Calculated properties

## Fe4NiGa2 in R-3m, +0.75% (0001) biaxial strain
PBEsol+DMFT results
theoretical electronic band gap: 0.00 eV

## ordered In0.4Ga0.6As in Cm
HSE results
theoretical electronic band gap: 0.83 eV
experiment: In0.4Ga0.6As (alloy, F-43m): band gap 0.9 eV (polycrystal, direct, n-type, extrapolated to 0 K, optical absorption)

## ordered Sn0.1875Ge0.75Si0.0625 in R3m, -0.8% (0001) biaxial strain
HSE results
theoretical electronic band gap: 0.00 eV

## VSnIrS6 in Cm
N12-SX results
theoretical electronic band gap: 0.94 eV

## Ti4ZrSe10 in P-3m1, +0.75% shear strain between [1-100] and [11-20]
HSE06+D3(BJ) results
remark: doubtful
theoretical electronic band gap: 0.20 eV

## β-molybdenum digermanide, ε = +1.6% along [110], all other strain components zero
TM results
theoretical electronic band gap: 0.00 eV
experiment: unstrained MoGe2 (phase not stated): band gap 0 eV (metallic, no gap)

## MnTe2 in C2/m
rev-vdW-DF2 results
theoretical electronic band gap: 0.00 eV

## MnGa4 in Im-3m, sheared by +4.5% between the [110] and [001] axes
HISS results
remark: not the ground state
theoretical electronic band gap: 0.00 eV
experiment: unstrained MnGa4 (Im-3m): band gap 0 eV (a metal, no gap)

## ordered In2.5Ga0.5Se4 in I-4, same cell size and shape as In5GaS8
HSE results
theoretical electronic band gap: 0.00 eV

## PbHfSiO5 in C2/c, +0.75% (100) biaxial strain
r²SCAN results
theoretical electronic band gap: 3.91 eV

## Mg2La3YO8 in Amm2
HSE results
theoretical electronic band gap: 4.05 eV

## Pt6SiSb in P4/mmm
BLYP results
theoretical electronic band gap: 0.00 eV

## Pt2AuSn4 in R-3m
optB88-vdW results
theoretical electronic band gap: 0.00 eV

## Li2C2N2SeS in Pm
SCAN0 results
theoretical electronic band gap: 6.19 eV

## TiTaS2Te2 in P3m1
vdW-DF2 results
theoretical electronic band gap: 0.00 eV

## Na2SeS in P63mc
GGA-PBEsol results
theoretical electronic band gap: 0.73 eV

## TaCoNi in Cmcm
PBEsol+DMFT results
theoretical electronic band gap: 0.00 eV

## Sr3Mg2P4 in C2/m, +2% (100) biaxial strain
r²SCAN results
remark: doubtful: the gap is so narrow that the bands may be crossed or inverted
theoretical electronic band gap: 0.12 eV

## FeCo2S4 in C2/m
HSE results
remark: doubtful: the cell isn't fully relaxed
theoretical electronic band gap: 1.13 eV

## CdAg3 in P63/mmc, -0.75% (0001) biaxial strain
MVS results
theoretical electronic band gap: 0.00 eV

## Ag2CdSiSe4 in Pmn21
HSE results
theoretical electronic band gap: 1.49 eV

## CoAuAgIn in I-4m2
AM05 results
theoretical electronic band gap: 0.00 eV

## rhombohedral perovskite lanthanum cobalt oxide, +1% (0001) biaxial strain
r²SCAN results
theoretical electronic band gap: 0.50 eV
experiment: unstrained LaCoO3 (R-3c): band gap 0.3 eV (at an unstated temperature, by optical conductivity)

## YGa5AlN7 in R3m
HSE results
theoretical electronic band gap: 1.76 eV